Calculated properties

chrisstanleyite (Ag2Pd3Se4) was studied in r²SCAN+rVV10, where its bulk elastic modulus equals 81 GPa. orthorhombic NaAs (P212121, #19) was studied in r²SCAN+rVV10, where its bulk elastic modulus equals 27 GPa. Within DFT (r2SCAN), tetragonal YB2C2 (P4/mbm, #127) is found to have a bulk elastic modulus of 185 GPa. Experiment gives YB2C2 (P4/mbm) a bulk modulus of 116 GPa (polycrystal). monoclinic FeSiN2 (Cc, #9) was studied in DFT (r2SCAN), where its bulk elastic modulus equals 205 GPa. Within DFT (r2SCAN), zircon-type LuVO4 (I41/amd, #141) is found to have a bulk elastic modulus of 151 GPa. When it is measured, the bulk modulus is 147 GPa (powder, high-pressure X-ray diffraction in methanol-ethanol). cubic ScSCl (F-43m, #216) (non-spin-polarized) was studied in r²SCAN+rVV10, where its bulk elastic modulus equals 31 GPa. Within r²SCAN+rVV10, AgCuO2 (C2/m) is found to have a bulk elastic modulus of 82 GPa. As measured, AgCuO2 (C2/m) has a bulk modulus of 118.2 GPa (high-pressure X-ray powder diffraction to 36 GPa). Within DFT (r2SCAN), MoBi2 (I4/mcm) is found to have a bulk elastic modulus of 100 GPa.